Computed values

With DFT (PBE), we obtain for B6Cr8Mn15 (Fm-3m, no. 225) a lattice parameter a of 10.54 Å.
With DFT (PBE), we obtain for Ti3Co3GeSi2 (P-62m) (at 3 GPa) an average volume per atom of 13 Å³ per atom.
With vdW-DF2, we obtain for Co5Cu (P-62m) (+3.6% uniaxial strain along [1-100]) a DOS near EF (about ±0.2 eV) of 0.753 states/eV per atom, a DOS spin polarization near EF of -62.49 % and a largest on-site spin moment of 1.605 μB.
Measurements on IrSi (Pnma) find a formation enthalpy of -128.8 kJ/mol (powder, high-temperature direct synthesis calorimetry). With r2SCAN meta-GGA, we obtain for iridium monosilicide (F-43m, no. 216) (remark: doubtful: it includes the strain energy of another functional's geometry) an E_f of -0.2 eV/atom.
Calculations on Pt6GaPb (P4/mmm) (+1% biaxial strain in the (100) plane) with PET-OMat-S (machine-learned potential) yield an average volume per atom of 17 Å³ per atom.
With MACE-MPA-0 (machine-learned potential), we obtain for O5PbW (Pmn2_1, no. 31) (at 6 GPa) an average volume per atom of 15 Å³ per atom.
With DFT (PBE), we obtain for O6PbSnSr2 (I4/m, no. 87) a conduction-band effective mass of 0.27 m_0.
With MS2, we obtain for Ga5AlN4P2 (Cm) (+1% biaxial strain in the (001) plane) an average volume per atom of 14 Å³ per atom.
Calculations on B3Ru2 (P6_3/mmc, no. 194) with PET-OMat-S (machine-learned potential) yield an E_f of -0.3 eV/atom.
Calculations on Nb8C3N5 (Pmmm) (+1% biaxial strain in the (001) plane) with DFT (PBE) yield an average volume per atom of 11 Å³ per atom.
Experimentally, RuZr (Pm-3m) has a = 3.253 Å (diffraction). Calculations on B2 RuZr with DFT (PBEsol) yield a density ρ of 9.452 g/cm^3, a nearest-neighbor distance averaged over all atoms of 2.800 Å, a lattice parameter a of 3.233 Å and an average distance from the Zr site to its 8 nearest neighbors of 2.800 Å.
Calculations on K2MnO7Ti2 (P2_12_12, no. 18) with PBE+U yield a largest on-site spin moment of 3.010 μB.